Calculated properties

The (221) surface of Ba2O(O2) (space group Pbcn) was studied in DFT-r2SCAN, where its E_surf equals 0.53 J/m^2.

Within r²SCANh, HfN2Sr (space group P4/nmm) is found to have a calculated energy band gap of 2.63 eV.

Within r²SCAN+rVV10, AlCsF6Zn (space group Imma) is found to have a formation energy from the elements of -3.39 eV atom⁻¹.

Within the study of doping limits (r²SCAN+rVV10, against HSE06's band edges), GeRb4Si2Sn (space group I-4) is found to have a p-type doping limit above the VBM of -0.02 eV and an n-type pinning energy below the CBM of -0.11 eV.

MnNi27O28 (space group C2/m) was studied in r²SCANh (remark: the magnetic order is undecided), where its maximum magnetic moment on an individual atom equals 4.16 μ_B, its magnetic polarization J equals 0.07 T and its energy by which FM order is favored over the best competing order equals -118 meV per magnetic atom.

Within r²SCAN+rVV10, the (0001) face of AsKLa2Se2 (space group P-3m1) (remark: may be polar) is found to have an E_surf of 0.93 J/m^2.

CsLiNi12O18Sb2 (space group C2/m) was studied in r²SCAN+U, where its weighted surface energy of the Wulff shape equals 0.65 J/m^2, its relative area of the most exposed facet family in the Wulff construction equals 64 %, its flatness of the equilibrium crystal shape equals 3.34, its elongation of the Wulff shape equals 1.09, its Wulff shape sphericity Ψ equals 0.69 and its formation energy E_f of 5 nm NPs equals -1.311 eV atom⁻¹.

Within DFT-HSE06, Sb2P2TeO8(PO4)2(P2O7) (space group R-3) is found to have a calculated energy band gap of 3.09 eV.

CaN9Na7O7Si8 (space group P1) was studied in r²SCAN+rVV10, where its rigidity modulus equals 72 GPa and its modulus of elasticity equals 179 GPa.

Na3Mg2NbO6 (space group C2/m) was studied in DFT-PBEsol, where its total magnetic moment per atom equals 0.00 μB/atom.

Within HSE06+D3, Cu2Pd2Zn (space group R3m) is found to have a total magnetic moment per atom of 0.00 μB/atom.

Within DFT-HSE06, AgAsO3 (space group P6322) is found to have a calculated energy band gap of 2.16 eV.

Within DFT-PBEsol, SrY3Si4 (space group Pmmn) is found to have a total magnetic moment per atom of 0.00 μB/atom.

Within DFT-r2SCAN, Au3Lu3Sb4 (space group I-43d) is found to have a B0 of 90 GPa.

The (101) face of Cu2K4STe2 (space group P-1) was studied in DFT-r2SCAN, where its E_surf equals 0.24 J/m^2.

An As_Zr center in HfO6Sr2Zr (space group P21/c) was studied in the study of a defect in HSE06 (with r²SCAN's lattice and size correction), where its HSE06 arsenic donor ionization energy equals 2.13 eV, its HSE06 acceptor ionisation energy of the defect, measured from the top of the valence band equals 3.44 eV and its HSE06 depth of the defect's deepest level from the nearer band edge equals 2.13 eV.

Within DFT-r2SCAN, BCo4ILa3Si3 (space group Imm2) is found to have a mean atomic volume of 19.5 Å³ per atom.

GeSCl2 (space group Pna21) was studied in an optimally tuned hybrid with spin-orbit coupling, where its calculated energy band gap equals 6.41 eV.

MnP-type PdGe (space group Pnma) was studied in DFT-r2SCAN, where its formation energy from the elements equals -0.42 eV atom⁻¹.

Ca3Cl2Cu2O4 (space group I4/mmm) was studied in r²SCAN+rVV10, where its formation energy from the elements equals -2.29 eV atom⁻¹.

As4Hf10NbSi20Ta (space group P-1) was studied in DFT-r2SCAN, where its mean atomic volume equals 16.4 Å³ per atom.

Co3Ga2IrTa2 (space group P-4m2) was studied in DFT-r2SCAN, where its rms Fermi velocity equals 3.62 10⁵ m/s, its a-axis plasma energy ħω_p equals 2.07 eV, its ħω_p,b equals 2.07 eV and its c-axis plasma frequency equals 2.30 eV.

Within DFT-r2SCAN, the (010) face of Ca2O4Zr (space group Pbam) is found to have an E_surf of 1.27 J/m^2.

Within DFT-r2SCAN, C4In3Ta6 (space group P-6m2) is found to have a mass density of 12.75 g/cm^3, an E_hull (compound itself excluded from the hull) of 29 meV atom⁻¹, an atomisation energy per atom of 7.09 eV atom⁻¹ and a total density of states (TDOS) at EF of 0.32 per eV per atom.

orthorhombic perovskite HfO3Sr (space group Pnma) was studied in DFT-r2SCAN, where its static dielectric constant equals 29.5. Experiment gives it a static permittivity of 26.2 (orthorhombic perovskite, 300 K, parallel-plate capacitance).

BaP2Th (space group R-3m) was studied in DFT-HSE06, where its calculated smallest direct band-gap energy Eg,dir equals 1.03 eV and its calculated SOC-corrected band gap equals 0.73 eV.

Ni2SbTe (space group P-6m2) was studied in DFT-r2SCAN, where its calculated energy band gap equals 0.00 eV.

Within DFT-HSE06, Ag2CdO4Ti (space group P2/c) is found to have a mean atomic volume of 13.9 Å³ per atom.

Within r²SCAN+rVV10, RuSc6Te2 (space group P-62m) is found to have a mean atomic volume of 21.8 Å³ per atom.

Within DFT-HSE06, uzonite (As4S5) is found to have a calculated energy band gap of 2.52 eV.

Within r²SCAN+rVV10, CH3NH3InGe2Cl6 (space group P1) is found to have a mean atomic volume of 18.9 Å³ per atom.

The (10-1) face of Ge2Os (space group C2/m) was studied in r²SCAN+rVV10, where its E_surf equals 1.52 J/m^2.